Computed values

r2SCAN meta-GGA predicts that TiO2-II (Pbcn) has a V/N of 10.3 Å³/atom. In the lab, TiO2 (P42/mnm) shows a volume of 10.41 Å³/atom (diffraction).

r2SCAN+D3(BJ) predicts that AuAgP2O4 (Pm) (2 + 2 superlattice) has a V/N of 14.8 Å³/atom.

GGA-PBEsol gives AgCa2N (Cmcm) a V/N of 19.7 Å³/atom.

GGA-PBEsol gives CdHgTe2 (P3m1) (2 + 2 superlattice) a V/N of 34.5 Å³/atom.

MACE-MPA-0 (machine-learned potential) predicts that Fe3Co2Ir2Cu (P4mm) (1 + 1 superlattice) has a V/N of 12.6 Å³/atom.

PET-OMat-S (machine-learned potential) predicts that MgMoZrC (P63mc) has a V/N of 16.4 Å³/atom.

GGA-PBEsol predicts that Zr2Ti2IrCu (Pmm2) (2 + 2 superlattice) has a V/N of 16.9 Å³/atom.

r2SCAN meta-GGA gives A15 Ta3Ge (Pm-3n) a V/N of 17.1 Å³/atom.